Simulation summary

B2 CsI by PET-OMAD-S (machine-learned potential) => mean atomic volume 45.6 Å³ per atom [experimental value: volume = 47.62 Å³/atom (diffraction)]
Ga4TeSe3 (space group P3m1) by PBE+D3(BJ) => mean atomic volume 25.9 Å³ per atom
VSn3S7Te (space group R3m) by SevenNet-0 (machine-learned potential) => mean atomic volume 24.2 Å³ per atom
TiTa2W3 (space group P2/m), +1.2% biaxial strain in the (100) plane by PET-MAD-S 1.6 (machine-learned potential) => mean atomic volume 16.8 Å³ per atom